Simulation summary

Within PBEsol, CoHfScZn in #99 (ferromagnetic) is found to have a theoretical band gap of 0.0 eV.
Al4BP5 in #119 was studied in MACE-MPA-0 (machine-learned potential) (remark: without LO-TO splitting), where its highest-frequency Γ mode without LO–TO splitting equals 472 1/cm.
Within AM05, HfNO2Y in #24 is found to have a harmonic mean of the directional hole effective masses of 0.992 m_0.
Pd5Si in Cmmm was studied in r2SCAN, where its mean atomic volume equals 15 Å³/atom.
Experimentally, SnCl2 (Pnma) has a volume of 26.49 Å³/atom (diffraction). Within r2SCAN+rVV10, SnCl2 in Fm-3m is found to have a mean atomic volume of 27 Å³/atom.
Within r2SCAN, F6LiNiRb2 in #225 (spin-unpolarized) is found to have a density of electronic states g(E) within roughly 0.4 eV on either side of the Fermi level of 0.520 states/eV per atom.
BaCoGa6 in #123 was studied in SevenNet-0 (machine-learned potential), where its elastic stiffness coefficient c44 equals 16.93 GPa, its isotropic Poisson ratio (VRH) equals 0.363, its isotropic aggregate VP equals 3.691 km/s, its shear sound speed (polycrystalline) equals 1.709 km/s and its Debye temperature from elastic constants equals 212.3 K.
Within LDA, C24H16 in #4 (at 2 GPa) is found to have a harmonic mean of the directional hole effective masses of 2.218 m_0.
La4Mg3Sn in #166 was studied in SCAN, where its density of electronic states g(E) within roughly 0.2 eV on either side of the Fermi level equals 0.962 states/eV per atom.
Within rSCAN, ScAl2 in Fd-3m (on the lattice of TmAl2) (remark: doubtful) is found to have a density of electronic states g(E) within roughly 0.2 eV on either side of the Fermi level of 0.605 states/eV per atom.
Fe2Ir3 in #12 (ferromagnetic alignment) was studied in PBEsol, where its a-axis lattice constant equals 4.615 angstrom, its lattice parameter b equals 2.665 angstrom, its cell length c equals 10.70 angstrom, its mass per unit volume equals 17.56 g cm⁻³ and its avg. NN distance rNN equals 2.569 angstrom.
Ga8TeSe4S3 in P3m1 (at 4 GPa) was studied in HSE06+D3, where its mean atomic volume equals 22 Å³/atom.